According to SCAN+rVV10, rhombohedral KClF2 (11-20) [R-3m, rhombohedral] (13.0 Å film) has a conduction band minimum below the vacuum level of 2.89 eV. According to PBEsol, triclinic lithium triniobate [P1, triclinic] (remark: doubtful: it relaxed to a cell whose proportions differ from the given one's by over 8%) has a theoretical maximum gap around the Fermi energy of 2.406 eV and a theoretical gap between the highest occupied and lowest unoccupied levels of 2.406 eV. Experimentally, LiNb3O8 (P21/c) has a band gap of 3.76 eV (powder, diffuse reflectance). At the r2SCAN level, a neutral missing Cd atom (site 1 of 2) in hexagonal cadmium(II) oxide [P63mc, hexagonal] (32-atom cell, O-rich) shows a formation energy E_f of 3.24 eV. At the mTASK level, Ge at the P position in ε-vanadium oxyphosphate [Cc, monoclinic] (1 in 4) shows a net spin magnetisation per cell of 1 μB and a maximum atom-resolved spin moment of 0.347 μB. At the PBEsol level, a (10-10) thin film of BaRh2In (about 12 Å thick (on the ordered crystal's own axes)) shows a near-Fermi-level density of states (DOS, window half-width ≈ 0.2 eV) of 0.704 states/eV per atom. At the HSE06 level, Cd at the Zn position in orthorhombic Sr2ZnO3 [Pnma, orthorhombic] (1 in 8) shows a theoretical maximum gap around the Fermi energy of 4.144 eV and a theoretical gap between the highest occupied and lowest unoccupied levels of 4.144 eV. At the r²SCAN+D3(BJ)-ATM level, Ga4BNP4 [Cm] shows a heat of formation of -0.36 eV atom⁻¹. According to rVV10, P at the S position (site 1 of 5) in trigonal W2V2S5Se3 [P3m1, trigonal] (6.67% P) has a near-Fermi-level density of states (DOS, window half-width ≈ 0.4 eV) of 0.275 states/eV per atom, a spin polarisation of the electronic states near the Fermi level of -17.20 %, a net spin magnetisation per cell of 2.689 μB and a maximum atom-resolved spin moment of 0.828 μB. At the MS-PBEl level, tetragonal VIr (101) (8.7 Å film) (remark: doubtful: it includes the strain energy of another functional's geometry) shows a surface formation energy of 2.59 J m⁻². At the r2SCAN level, rhombohedral Mg2LaCo9 [R-3m, rhombohedral] shows a near-Fermi-level density of states (DOS, window half-width ≈ 0.4 eV) of 0.937 states/eV per atom, a spin polarisation of the electronic states near the Fermi level of -69.10 % and a maximum atom-resolved spin moment of 1.718 μB. According to PBEsol, trigonal MgLaIr2Ge2 (10-10) [P-3m1, trigonal] (3.7 Å film) has an average nearest-neighbor distance of 2.543 angstrom, a separation of the film's two opposite outermost atomic planes of 3.788 angstrom and a minimum atomic pair distance r_min of 2.432 angstrom. At the PBEsol level, Rh at the Co position in C15 TaCo2 [Fd-3m, cubic] (1 in 16) shows a substitutional energy of 0.08 eV.